According to HSE06 hybrid DFT, MgFeIr₂ (Fm-3m) has a mean density of states in a window of roughly ±0.2 eV centred on E_F of 0.270 states/eV per atom, an electron spin polarization in an energy window around E_F of 15.85 % and a largest on-site spin moment of 3.575 μB.

At the WC level, Pd2ScTe3 (P-3m1) shows a computed band gap of 0.00 eV.

According to DFT (PBEsol), Cs4KCuO2Se (P4/mmm) has an electron effective mass of 0.46 m_e.

At the MACE-MPA-0 (machine-learned potential) level, HfRh4Zn2Si (P4/mmm) shows a ΔH_f of -0.78 eV per atom.

At the rVV10 level, C6H8N2O2 (P21/c) (+1.2% biaxial strain in the (001) plane) shows a volume per atom of 8.6 A^3/atom. In experiments on unstrained C6H8N2O2 (P21/c), the volume is 9.13 Å³/atom (100 K, diffraction).

At the SevenNet-l3i5 (machine-learned potential) level, Zr₃Co₂Cu (Cmmm) shows a volume per atom of 16.5 A^3/atom.

At the HSE06 hybrid DFT level, Fe₃Co₂Ni₇ (C2) ((001)-plane biaxial strain: +2%) shows a mean density of states in a window of roughly ±0.4 eV centred on E_F of 0.213 states/eV per atom, an electron spin polarization in an energy window around E_F of 2.80 % and a largest on-site spin moment of 3.391 μB.

At the rigid-ion Morse (force field) level, antipolar orthorhombic zirconium oxide (+1.6% biaxial strain in (001), no Poisson relaxation) shows an elastic strain energy of 11.22 meV per atom and an average in-plane stress (σ_xx + σ_yy)/2 (tensile > 0) of 9.549 GPa.